r2SCAN+rVV10 gives monoclinic Y2C2HBr (Cm) a density ρ of 4.59 g/cc, a formation energy with respect to competing phases of 74 meV atom⁻¹, a crystal binding energy relative to isolated atoms of 5.55 eV/atom and a DOS(EF) of 0.32 per eV per atom.
r2SCAN+rVV10 gives trigonal RbBe2F5 (P321) a net magnetization of 0.00 μB per atom.
r²SCAN gives cubic nickel disilicide (Fm-3m) an electrical resistivity due to phonon scattering at 300 K in the direction of highest conductivity, calculated with r²SCAN of 11.69 μΩ·cm, a resistivity anisotropy ρ_max/ρ_min (r2SCAN) of 1, a phonon-limited resistivity at 77 K from the Ziman formula (r2SCAN) of 1.43 μΩ·cm, a temperature coefficient of the phonon-limited resistivity at 300 K in r2SCAN of 0.39 % per K, a r2SCAN Drude scattering time τ at 300 K of 14.6 fs and a r2SCAN plasma frequency of 5.36 eV. When NiSi2 (Fm-3m) is measured, the plasma energy is 4.6 eV (Drude fit to optical constants).
r2SCAN, without spin-orbit coupling predicts that LiCaSb (Pnma) has an effective mass of electrons of 0.51 mₑ.
HSE06 predicts that orthorhombic HfSnS3 (Pnma) has a net magnetization of 0.00 μB per atom.
PBEsol gives AlB2-type niobium diboride (P6/mmm) a smallest principal value of the phonon-limited resistivity tensor at 300 K of 8.37 μΩ·cm, a ratio of the resistivity along the least conductive direction to that along the most conductive of 1.03, a phonon-limited electrical resistivity at 77 K from the Ziman formula of 0.71 μΩ·cm, a temperature coefficient of resistivity (TCR) due to electron-phonon scattering at 300 K of 0.45 % per K, a Drude scattering time τ at 300 K of 7.9 fs and a plasma frequency (PBEsol) of 8.52 eV.
r²SCAN gives orthorhombic CsMoAsO6 (Ima2) a net magnetization of 0.00 μB per atom.
r²SCAN gives orthorhombic RbB5C (Pmc21) a static dielectric constant κ of 6.8.
r²SCAN gives tetragonal CuTlIn2Ga (P4/nmm) (ISPIN = 1) a V/N of 23.0 Å3/atom.
at 0 K, r2SCAN predicts that hexagonal thallous arsenate (P63) has a largest clamped electro-optic coefficient of 8.54 pm/V, a maximum clamped n³r/ε (ε along the applied field) of 4.60 pm/V and a maximum clamped electro-optic figure of merit n³r of 78.3 pm/V.
PBEsol predicts that trigonal SrSnGe (P3m1) has a net magnetization of 0.00 μB per atom.
r²SCAN predicts that trigonal GeSiBr (P-3m1) has a r2SCAN-calculated average conduction-band effective mass parallel to the layers of 0.17 mₑ.
r2SCAN, for the best-conducting or the mean polarisation predicts that cubic Ta3Ga (Pm-3n) (wavelength: 633, thickness: 10) has a first plasmon energy Ep (best-conducting or mean polarisation) of 20.33 eV.
r²SCAN predicts that α-aluminium orthophosphate has a formation energy of -2.86 eV/atom. In experiments on it, the formation enthalpy is -1734 kJ/mol (298.15 K, HF solution calorimetry of Juza et al.).
r²SCAN predicts that rhombohedral terbium aluminium borate (R32) has a maximum directional lattice thermal conductivity at 300 K from the Boltzmann transport equation with r2SCAN of 10.33 W/(m·K), a phonon mean-free-path at a normalised accumulated thermal conductivity of 0.5 at 300 K (Peierls–Boltzmann equation, r²SCAN) of 22.1 nm, a Tr(κL)/3 of the isotopically pure material at 300 K (BTE, r2SCAN functional) of 10.20 W/(m·K) and a 4ph scattering rate Γ_4ph normalised by the total rate for heat-carrying modes at 300 K (BTE with r2SCAN force constants) of 7 %.
r2SCAN+rVV10 predicts that monoclinic NbWO2Cl4 (C2/m) has a V/N of 19.4 Å3/atom.
LDA predicts that tetragonal Li2Sn5 (P4/mbm) (compare: mixture) has a calculated LDA band gap of 0.00 eV.
PBEsol gives tetragonal BaAg2GeAs (I4mm) a smallest principal value of the phonon-limited resistivity tensor at 300 K of 21.01 μΩ·cm, a ratio of the resistivity along the least conductive direction to that along the most conductive of 1.05, a phonon-limited electrical resistivity at 77 K from the Ziman formula of 4.38 μΩ·cm, a temperature coefficient of resistivity (TCR) due to electron-phonon scattering at 300 K of 0.35 % per K, a Drude scattering time τ at 300 K of 13.2 fs and a plasma frequency (PBEsol) of 4.13 eV.
r²SCAN gives hexagonal YIrP (P-6m2) (ISPIN = 1) a V/N of 18.9 Å3/atom.
r²SCAN predicts that tetragonal Ru2VGa (I4/mmm) has a net magnetization of 0.00 μB per atom.
LDA predicts that tetragonal Ti2VAu (P42/mmc) has a formation energy of -0.32 eV/atom.
HSE06 predicts that CaSnP2S6 (Pc) has a calculated energy band gap of 2.50 eV.
r2SCAN+rVV10 predicts that RbBr2 (C2/m) has a lowest optical phonon frequency ω_opt(Γ) of 31 1/cm and a top of the phonon spectrum at Γ with the LO–TO correction applied of 234 1/cm.
r2SCAN+rVV10 gives dicesium tin hexaiodide double perovskite a formation energy of -1.08 eV/atom.